Calculated properties

Na₃CuO₂ in Ibam
functional: r2SCAN meta-GGA
volume: 13 Å³ per atom

L12 trinickel aluminide
functional: r2SCAN meta-GGA
volume: 11 Å³ per atom

DyGaO₃ (dysprosium orthogallate) in P6₃cm
functional: r2SCAN meta-GGA
volume: 12 Å³ per atom

SrAuAl in P213
functional: r2SCAN meta-GGA
volume: 27 Å³ per atom

CrSiSe₃ in P312
functional: r2SCAN+rVV10
volume: 22 Å³ per atom

CuGe2O3(PO4) in R3
functional: r2SCAN+rVV10
volume: 13 Å³ per atom

garnet-type Cd₃Sc₂Ge₃O₁₂
functional: r2SCAN meta-GGA
volume: 12 Å³ per atom
observed: volume 12.08 Å³/atom (diffraction)

BaSb2Te2S2 in P21/m
functional: r2SCAN meta-GGA
volume: 34 Å³ per atom

ScHg4H3 in P3m1
functional: DFT (PBEsol)
volume: 17 Å³ per atom

KF₃ in P4/mbm
functional: r2SCAN+rVV10
volume: 15 Å³ per atom

Ag44O15 in P-42m
functional: r2SCAN meta-GGA
volume: 18 Å³ per atom

K2NaInP2 in Ibam
functional: r2SCAN+rVV10
volume: 27 Å³ per atom
observed: volume 27.34 Å³/atom (diffraction)

Li₆Mg₃N₄ in P3m1
functional: r2SCAN meta-GGA
volume: 10 Å³ per atom

CsScI3 in P63/mmc
functional: r2SCAN+rVV10
volume: 40 Å³ per atom

TiReRuGa in F4̄3m
functional: r2SCAN meta-GGA
volume: 14 Å³ per atom

MnP-type palladium monogermanide in Pnma
functional: r2SCAN meta-GGA
volume: 16 Å³ per atom
observed: volume 15.75 Å³/atom (diffraction)